| formula | space group | system | method | result | measured |
|---|---|---|---|---|---|
| BaEu2PtO5 | P4/mbm | - | r²SCAN | cell volume per atom 14.7 A^3/atom | BaEu2PtO5 (P-4b2): volume 14.51 Å³/atom (diffraction) |
| CrMo3F12 (chromium molybdenum fluoride) | R-3 | - | GGA-PBE | maximum local moment m_max 2.27 Bohr magnetons; net magnetization 0.00 T; energy advantage of parallel spin alignment over the best alternative arrangement -47 meV per magnetic atom | - |
| Lu7Ni8Zn14 | Fm-3m | - | r²SCAN | formation energy -0.36 eV per atom | - |
| Ca3Al2N4 | C2/c | - | HSE | calculated minimum direct band gap 3.75 eV | - |
| LiLa2MnO6 (lithium lanthanum manganese oxide) | R-3 | - | r2SCAN+U | formation energy -2.85 eV per atom | - |
| Cr2TaNbO8 (chromium tantalum niobium oxide) | Imm2 | - | GGA-PBEsol | maximum local moment m_max 2.24 Bohr magnetons; net magnetization 0.00 T; energy advantage of parallel spin alignment over the best alternative arrangement -12 meV per magnetic atom | - |
| FeBiLaKO6 | C2/m | - | r2SCAN+U | theoretical density 6.71 g cm⁻³; energy above the convex hull of competing phases 23 meV per atom | - |
| rutile palladium(II) fluoride | P4_2/mnm | - | PBE0 | calculated band gap 4.00 eV | - |
| tellurium dioxide | P-42_1m | - | r2SCAN+rVV10 | formation energy -1.09 eV per atom | TeO2 (P41212): formation enthalpy -77.3 kcal/mol, or -1.12 eV/atom (298 K) |
| potassium germanium chloride | P2_1/m | - | HSE | calculated band gap 4.49 eV | - |
| CdZn4Te5 (cadmium zinc telluride) | I-4 | - | HSEsol | cell volume per atom 29.1 A^3/atom | - |
| AlMoO9P2 | P4/ncc | - | r2SCAN+U | cell volume per atom 13.0 A^3/atom | volume 12.96 Å³/atom (diffraction) |
| C4H10O3Se3 | P1 | - | r2SCAN+D3 | calculated minimum direct band gap 3.08 eV | - |
| Na5Mn4Fe2Sb6 (sodium manganese iron antimonide) | P1 | - | r²SCAN | magnetization M 0.00 μ_B/atom | - |
| CoBeSi (cobalt beryllium silicide) | I4mm | - | r²SCAN | magnetization M 0.00 μ_B/atom | - |
| Sr4LiB3N6 | Im-3m | - | HSE | calculated band gap 3.21 eV | - |
| calcite-type cobalt carbonate | - | - | r2SCAN+U+rVV10 | magnetization M 0.00 μ_B/atom | - |
| TlPF6Ar2 | Fm-3m | - | DD-RSH-CAM with spin-orbit coupling | calculated band gap 9.91 eV | - |
| CsBiF4 (cesium bismuth fluoride) | P6_3/mmc | - | HSE | cell volume per atom 20.1 A^3/atom | - |
| SnAs2Te4 | R-3m | - | r2SCAN+rVV10 | formation energy -0.06 eV per atom | - |
| YMn4B4 | P42/nmc | - | r²SCAN | maximum local moment m_max 2.36 Bohr magnetons; net magnetization 1.16 T; absolute spin polarisation at the Fermi level 29 %; energy advantage of parallel spin alignment over the best alternative arrangement 13 meV per magnetic atom | - |
| Ba-Au compound Ba2Au | Fm-3m | - | the learned potential PET-MAD, at its own relaxed structure and not DFT's | volume after relaxation with a machine-learning potential only 41.70 A^3/atom; formation energy of the structure optimised solely with a machine-learnt potential -0.591 eV per atom; energy above hull after MLIP-only relaxation 9 meV per atom | - |
| CsNbCl3 (cesium niobium chloride) | P-6m2 | - | r2SCAN+rVV10 | formation energy -1.78 eV per atom | - |
| monoclinic copper germanium sulfide | Cc | - | r2SCANh | magnetization M 0.00 μ_B/atom | - |
| Ni8VS8 (nickel vanadium sulfide) | Fm-3m | - | r²SCAN | theoretical density 5.20 g cm⁻³; energy above the convex hull of competing phases -3 meV per atom; E_coh 4.43 eV per atom; total DOS at the Fermi energy 0.48 per eV per atom | - |
| ScRuGe (scandium ruthenium germanide) | P-62m | - | r²SCAN | theoretical density 7.51 g cm⁻³; energy above the convex hull of competing phases -119 meV per atom; E_coh 5.58 eV per atom; total DOS at the Fermi energy 0.28 per eV per atom | - |
| La13Tc2Ag4 | Immm | no spin | r²SCAN | theoretical density 6.70 g cm⁻³; E_coh 4.04 eV per atom; total DOS at the Fermi energy 0.991 per eV per atom | - |
| Cs2H17 (cesium hydride) | Pmm2 | - | r²SCAN | magnetization M 0.00 μ_B/atom | - |
| YbSb2O4Cl | P4/mmm | - | r²SCAN | maximum local moment m_max 0.91 Bohr magnetons; net magnetization 0.00 T; energy advantage of parallel spin alignment over the best alternative arrangement -3 meV per magnetic atom | - |
| trimanganese tetraoxide | R-3m | - | r2SCAN+U | magnetization M 0.00 μ_B/atom | Mn3O4 (spinel, I41/amd): saturation moment per atom 0.2643 μB (single crystal, magnetometry) |
| TlCdI2Cl | Pmc21 | - | r2SCAN+rVV10 | cell volume per atom 36.0 A^3/atom | - |
| Sc-Fe-Co compound Sc4Fe5Co3 | P2 | - | GGA-PBE | theoretical density 6.23 g cm⁻³; energy above the convex hull of competing phases -3 meV per atom; E_coh 4.99 eV per atom; total DOS at the Fermi energy 0.69 per eV per atom | - |